MgSr<sub>2</sub>BaP<sub>2</sub>O (I4mm) was studied in DFT-r2SCAN, where its volume equals 25.6 Å³/atom.

silver bismuth sulfide (AgBiS<sub>2</sub>) (R-3m) was studied in DFT-r2SCAN, where its volume equals 22.2 Å³/atom. In the lab, AgBiS2 (P-3m1) shows a volume of 22.79 Å³/atom (diffraction).

Within DFT-PBEsol, TaNi<sub>7</sub> intermetallic (Fm-3m) is found to have a volume of 11.2 Å³/atom.

Within vdW-DF3-opt1, lanthanum lead iodide (La<sub>2</sub>PbI<sub>2</sub>) (R-3m) (ε<sub>biax</sub> = -1% in the (001) plane) is found to have a volume of 38.9 Å³/atom.